[GGA-PBEsol] C6NbTa5 (Pmmm, no. 47), +0.75% biaxial strain in the (001) plane: N(E) within ~0.4 eV of EF = 0.317 states/eV per atom, elastic strain energy = 2.601 meV per atom, average in-plane stress (σxx + σyy)/2 (tensile > 0) = 5.191 GPa
[MACE-MPA-0 (machine-learned potential)] Al2CuNi (P4/mmm, no. 123), -1% biaxial strain in the (100) plane: lowest zone-center optical phonon frequency (negative if imaginary) = 136.0 cm⁻¹
[r²SCAN] N4NbTaTi2 (R3m, no. 160), -1.6% biaxial strain in the (0001) plane: V/N = 10.0 A^3/atom
[r²SCAN] ordered Ti0.75Zr0.25O2 (Cmmm, no. 65): calculated density = 5.185 g cm⁻³, mean nearest-neighbor separation = 2.083 angstrom, a-axis lattice constant = 6.866 angstrom, b = 9.762 angstrom, c-axis lattice parameter = 3.467 angstrom, average distance from the Ti site to its 8 nearest neighbors = 2.096 angstrom
[GGA-PBEsol] Hf2N7Ti5 (Immm, no. 71), -1.2% biaxial strain in the (001) plane: V/N = 9.8 A^3/atom
[GGA-PBEsol] C8Ta4W3Zr (R3m, no. 160), -2.4% biaxial strain in the (0001) plane, other dimensions held: mean nearest-neighbor separation = 2.165 angstrom, shortest bond length from W to its first coordination sphere = 2.135 angstrom, longest center-to-vertex distance in the W coordination polyhedron = 2.178 angstrom
[GGA-PBEsol] cubic double perovskite MgO6Pb2W: V/N = 12.5 A^3/atom [measured: MgO6Pb2W (Pnma): volume 12.90 Å³/atom (diffraction)]
[GGA-PBE] Au4In2Pd3Sb3 (P3m1, no. 156): V/N = 23.7 A^3/atom
[HSE06@PBE] marcasite-type As2Ru, +1.5% uniaxial strain along [010], other dimensions held (remark: doubtful: the k-points may have missed a band edge, or a crossing of bands): computed band gap = 1.07 eV [measured: unstrained As2Ru (Pnnm): optical gap 0.8 eV (300 K, direct, approximate)]
[GGA-PBEsol] Ni2Si (Pnma, no. 62), +3% biaxial strain in the (001) plane: V/N = 11.0 A^3/atom [measured: unstrained Ni2Si (Pnma): volume 10.92 Å³/atom (diffraction)]
[optB88-vdW] MoNbS4 (P-6m2, no. 187): computed band gap = 0.00 eV
[GGA-PBE] tetragonal perovskite O3PbTi, -1.5% uniaxial strain along [001]: V/N = 13.9 A^3/atom [measured: unstrained O3PbTi (P4mm): volume 12.68 Å³/atom (298 K, diffraction)]
[LAK] CuHg3 (Fm-3m, no. 225): ΔHf = 0.47 eV per atom
[optB88-vdW] WMoSe4 (P-6m2) (remark: without LO-TO splitting): highest optical phonon frequency at Γ = 334 cm⁻¹
[PBE+D3] ordered Ge1.5Si1.5N4 (Pm, no. 6), -2% biaxial strain in the (010) plane: harmonic mean of the directional hole effective masses = 1.083 m_e
[GGA-PBEsol] AsCaISr (Pmm2, no. 25): conduction-band effective mass = 0.27 m_e